{"formula": "RhPd₂Sn", "sg": "P4/mmm, No. 123", "xc": "r²SCAN+rVV10", "volume [Å³/atom]": 16}
{"formula": "Ba2ZnIn", "sg": "Fm-3m", "xc": "SCAN+rVV10", "volume [Å³/atom]": 36}
{"formula": "SrSb", "sg": "P6₃/mmc, No. 194", "xc": "PBEsol", "volume [Å³/atom]": 36}
{"formula": "Sr₃Al₂As₄", "sg": "C2/m, No. 12", "xc": "PET-OMAD-S (machine-learned potential)", "volume [Å³/atom]": 26}
{"formula": "ScAu₅", "sg": "F4̄3m, No. 216", "xc": "LDA", "volume [Å³/atom]": 18}
{"formula": "kesterite-type copper zinc germanium sulfide", "case": "+3% biaxial strain in the (100) plane", "xc": "PET-OMAD-S+D3(BJ) (machine-learned potential)", "volume [Å³/atom]": 18}
{"formula": "TiTeSe₂S₂", "sg": "P1̄, No. 2", "xc": "optPBE-vdW", "volume [Å³/atom]": 25}
{"formula": "Cd₃Hg₃S₂Se₄", "sg": "P1, No. 1", "xc": "PBEsol", "volume [Å³/atom]": 27}
{"formula": "FeRhPt₄", "sg": "Amm2, No. 38", "xc": "HSE06", "remark": "doubtful", "volume [Å³/atom]": 15}
{"formula": "ordered ZnSe₀.₅Te₀.₅", "sg": "P4̄m2, No. 115", "case": "+1% uniaxial strain along [001]", "xc": "PBEsol", "volume [Å³/atom]": 25}
{"formula": "θ-Al2Cu", "sg": "I4/mcm", "xc": "OFR2", "volume [Å³/atom]": 14, "measured": "volume 14.96 Å³/atom (diffraction)"}
{"formula": "SnPtS₃Se", "sg": "Cm, No. 8", "xc": "optB88-vdW", "volume [Å³/atom]": 23}